At the DFT (r2SCAN) level, arsenic replacing germanium (site 3 of 5) in SnGe5Si8 (Imm2) (1 in 10) shows a length of lattice vector a of 3.952 Å, a lattice parameter b of 3.959 Å, a lattice parameter c of 39.19 Å, an average distance from the dopant site to its 4 nearest neighbors of 2.471 Å and an atomic volume change ΔΩ/Ω0 of -0.061 %. According to DFT (r2SCAN), Sc2RuIr (Fm-3m) has a length of lattice vector a of 6.399 Å, a density ρ of 9.713 g/cm3, an average nearest-neighbor distance of 2.771 Å and a separation of the closest pair of atoms of 2.771 Å. According to DFT (r2SCAN), chlorine replacing sulfur (site 1 of 3) in a sheet of TaWS3Se (1 in 18) has a length of lattice vector a of 3.303 Å, a lattice parameter b of 5.722 Å, a distance between the outermost atomic planes of 3.272 Å, an average distance from the dopant site to its 3 nearest neighbors of 2.520 Å and a change in the in-plane area per atom of -0.099 %. At the DFT (r2SCAN) level, Hg3Se2Te (P31m) shows a length of lattice vector a of 7.737 Å, a lattice parameter c of 7.322 Å, a density ρ of 7.763 g/cm3, an average nearest-neighbor distance of 2.709 Å and an average distance between Hg and its 4 nearest neighbours of 2.740 Å. At the DFT (r2SCAN) level, potassium replacing titanium in Ti3Sn (Pm-3m) (1 in 24) shows a length of lattice vector a of 4.190 Å, an average distance from the dopant site to its 12 nearest neighbors of 3.086 Å and an atomic volume change ΔΩ/Ω0 of 2.570 %. At the DFT (r2SCAN) level, cadmium replacing magnesium in MgY3O (R-3m) (1 in 7) shows a length of lattice vector a of 6.827 Å, a lattice parameter c of 8.359 Å, an average distance from the dopant site to its 12 nearest neighbors of 3.400 Å and an atomic volume change ΔΩ/Ω0 of -0.505 %. At the DFT (r2SCAN) level, Se substituting for O in rutile TiO2 (P42/mnm) (1 in 32) shows a length of lattice vector a of 4.667 Å, a lattice parameter c of 2.979 Å, an average distance from the dopant site to its 3 nearest neighbors of 2.421 Å and an atomic volume change ΔΩ/Ω0 of 3.861 %. According to DFT (r2SCAN), hexagonal perovskite Ba5Ta4O15 has a length of lattice vector a of 5.800 Å and a lattice parameter c of 11.85 Å. Experimentally, it has a = 5.789, c = 11.82 Å (298 K, diffraction). According to DFT (r2SCAN), Cd substituting for Cu in LaCuS2 (P21/c) (12.5% Cd) has a length of lattice vector a of 6.602 Å, a lattice parameter b of 7.396 Å, a lattice parameter c of 7.166 Å, an average distance from the dopant site to its 5 nearest neighbors of 2.690 Å and an atomic volume change ΔΩ/Ω0 of 4.295 %. According to DFT (PBEsol), tungsten replacing tantalum in TaO2F (Ima2) (1 in 8) has a length of lattice vector a of 5.607 Å, a lattice parameter b of 5.622 Å, a lattice parameter c of 7.670 Å, an average distance from the dopant site to its 6 nearest neighbors of 1.940 Å and an atomic volume change ΔΩ/Ω0 of -0.529 %. At the DFT (PBEsol) level, VMnGaC (P-3m1) shows a length of lattice vector a of 2.883 Å and a lattice parameter c of 12.49 Å. At the DFT (r2SCAN) level, Co2Pt2Ni3 (R-3m) shows a length of lattice vector a of 2.618 Å and a lattice parameter c of 43.66 Å. According to DFT (r2SCAN), indium replacing germanium in Sc4Ge3 (I-43d) (1 in 12) has a length of lattice vector a of 8.300 Å, an average distance from the dopant site to its 8 nearest neighbors of 2.958 Å and an atomic volume change ΔΩ/Ω0 of 1.601 %. At the DFT (r2SCAN) level, bismuth replacing germanium in ZrGeO4 (C2/c) (1 in 4) shows a length of lattice vector a of 7.100 Å, a lattice parameter b of 10.64 Å, a lattice parameter c of 5.019 Å, an average distance from the dopant site to its 4 nearest neighbors of 2.097 Å and an atomic volume change ΔΩ/Ω0 of 5.612 %. At the DFT (r2SCAN) level, HfPd2Si2 (I4/mmm) shows a length of lattice vector a of 3.907 Å and a lattice parameter c of 10.22 Å. At the DFT (r2SCAN) level, hafnium replacing tungsten (next to 8 W) in NbW3Mo2 (P4/mmm) (1 in 12) shows a length of lattice vector a of 3.189 Å, a lattice parameter c of 9.598 Å, an average distance from the dopant site to its 8 nearest neighbors of 2.797 Å and an atomic volume change ΔΩ/Ω0 of 1.024 %. According to DFT (PBEsol), Zr3AlCN (P-3m1) has a length of lattice vector a of 3.270 Å and a lattice parameter c of 19.61 Å. According to DFT (r2SCAN), NbPtGe (P-6m2) has a length of lattice vector a of 4.331 Å and a lattice parameter c of 2.949 Å. At the hybrid DFT (HSE06) level, barium replacing lutetium (site 2 of 3) in YLuO3 (Cm) (1 in 6) shows a length of lattice vector a of 13.93 Å, a lattice parameter b of 3.549 Å, a lattice parameter c of 8.667 Å, an average distance from the dopant site to its 6 nearest neighbors of 2.578 Å and an atomic volume change ΔΩ/Ω0 of 4.910 %. According to hybrid DFT (HSE06), germanium replacing arsenic in Rb2SnAs2 (Ibam) (1 in 12) has a length of lattice vector a of 7.546 Å, a lattice parameter b of 14.15 Å, a lattice parameter c of 6.994 Å, an average distance from the dopant site to its 2 nearest neighbors of 2.700 Å and an atomic volume change ΔΩ/Ω0 of 0.654 %. According to DFT (r2SCAN), antimony replacing tin (next to 2 Ge, 1 Si and 1 Sn) in Sn3Ge4Si5 (Cm) (1 in 6) has a length of lattice vector a of 21.37 Å, a lattice parameter b of 4.090 Å, a lattice parameter c of 6.706 Å, an average distance from the dopant site to its 4 nearest neighbors of 2.718 Å and an atomic volume change ΔΩ/Ω0 of 0.307 %. At the DFT (r2SCAN) level, Sn4SiGe3 (Pmm2) shows a length of lattice vector a of 4.288 Å, a lattice parameter b of 4.302 Å and a lattice parameter c of 12.28 Å. According to DFT (r2SCAN), indium replacing zinc in Zn2SbNi3O8 (R-3m) (1 in 4) (remark: not the ground state) has a length of lattice vector a of 5.956 Å, a lattice parameter c of 15.01 Å, an average distance from the dopant site to its 4 nearest neighbors of 2.052 Å and an atomic volume change ΔΩ/Ω0 of 3.011 %. According to DFT (r2SCAN), antimony replacing silicon (site 3 of 3) in Nb2Si3C5 (P3m1) (8.33% Sb) has a length of lattice vector a of 3.194 Å, a lattice parameter c of 13.75 Å, an average distance from the dopant site to its 4 nearest neighbors of 2.095 Å and an atomic volume change ΔΩ/Ω0 of 2.031 %.